First-principles data

Within DFT-HSE06, cubic TaIr7 (Fm-3m) is found to have a V/N of 14 A^3/atom.

Within PBE0, monoclinic Ag2CdGeTe2Se2 (C2) is found to have a V/N of 29 A^3/atom.

Within SevenNet-l3i5 (machine-learned potential), monoclinic Na2LiTaO4 (Cm) is found to have a bulk modulus K of 61 GPa.

Within DFT-r2SCAN, cubic Rb4HI3 (Pm-3m) is found to have an electron band mass of 0.61 mₑ.

monoclinic Na3AlAsP (C2/m) was studied in DFT-r2SCAN, where its static dielectric constant κ equals 16.

tetragonal BaZnSi3 (I4mm) was studied in WC, where its N(E) within ~0.2 eV of E_F equals 0.321 states/eV per atom.

Within r²SCAN+D4+SOC, orthorhombic La6Al3Zn2Cd (Cmmm) is found to have a N(E) within ~0.4 eV of E_F of 0.742 states/eV per atom and a ΔH_mix relative to La2AlCd (P4/mmm) and La2AlZn (P4/mmm) of 6.712 meV atom⁻¹.

trigonal SrCo2P2 (P3221) was studied in PBEsol+U, where its V/N equals 15 A^3/atom. As measured, SrCo2P2 (I4/mmm) has a volume of 16.71 Å³/atom (diffraction).

Within rVV10, trigonal TiMo3S2Se6 (P3m1) is found to have an E_f of -0.8 eV/atom.

monoclinic Ca2HfZrSb3P (Pm) was studied in DFT-HSE06, where its calculated band gap E_g equals 0.0 eV.

Within GFN1-xTB (tight binding), orthorhombic Al3InP2As2 (Pmm2) is found to have a V/N of 23 A^3/atom.

orthorhombic CdHgSTe (Pmm2) was studied in Stillinger-Weber (force field) (remark: without LO-TO splitting), where its maximum zone-center phonon frequency (no LO-TO splitting) equals 367 cm⁻¹.

Within DFT-HSE06, rhombohedral MnPtCl6 (R-3) is found to have a density ρ of 4.252 g/cc, a mean nearest-neighbour distance of 2.358 angstrom, a unit-cell edge length a of 6.140 angstrom, a lattice constant c of 16.61 angstrom and a mean Cl-site bond distance (CN = 2) of 2.445 angstrom.

Within optB86b-vdW, monoclinic MgCd2Ge3As6 (C2) (remark: doubtful: it includes the strain energy of another functional's geometry) is found to have an E_f of -0.1 eV/atom.

Within DFT-r2SCAN, monoclinic Cu2HgSiS4 (Pc) is found to have a minimum optical phonon frequency ω_min at the Γ point (imaginary modes negative) of 38.45 cm⁻¹.

Within TPSS, rhombohedral WV2C2 (R-3m) is found to have an E_f of -0.3 eV/atom.

hexagonal La2YScO6 (P-6m2) was studied in MACE-MPA-0+D3(BJ) (machine-learned potential), where its E_f equals -3.4 eV/atom.

Within DFT-r2SCAN, monoclinic Pb6SeTe5 (C2/m) is found to have an E_f of -0.5 eV/atom.

orthorhombic Sc2Mn3RuSi4 (C222) was studied in DFT-r2SCAN, where its N(E) within ~0.4 eV of E_F equals 0.474 states/eV per atom, its spin polarization around the Fermi energy equals -3.64 %, its highest zone-center phonon frequency of the computed cell equals 478.0 cm⁻¹, its maximum site-projected spin moment equals 2.886 μB and its ΔH_mix relative to ScMn2Si2 (I4/mmm) and ScRu2Si2 (I4/mmm) equals -6.936 meV atom⁻¹.

zinc-blende CdS (ε_[001] = -1%, uniaxial) was studied in DFT-r2SCAN, where its strain energy per atom equals 0.245 meV atom⁻¹ and its uniaxial tensile stress (negative in compression) equals -0.252 GPa.

Within DFT-r2SCAN, tetragonal Ba2SrLa3Ca6 (I4mm) (under biaxial strain of -1.5% in the (110) plane) is found to have a V/N of 45 A^3/atom.

Within SOGGA, monoclinic Ba2SrIn2AsP3 (Cm) is found to have an E_f of -0.8 eV/atom.

Within PET-OMat-S (machine-learned potential), orthorhombic WRuAl2 (Amm2) is found to have a modulus of rigidity (Hill average) of 30.82 GPa, a VRH Young's modulus of 87.44 GPa, a Hill-averaged Poisson ratio of 0.419, a polycrystalline P-wave velocity of 4.815 km s⁻¹, a transverse wave speed c_T in a polycrystalline solid of 1.801 km s⁻¹ and a θ_D^el of 247.8 K.

orthorhombic Al4Sb3Se (Pmm2) (using the Sc4Sb3Se cell parameters) was studied in DFT-HSE06, where its minimum optical phonon frequency ω_min at the Γ point (imaginary modes negative) equals -103.2 cm⁻¹.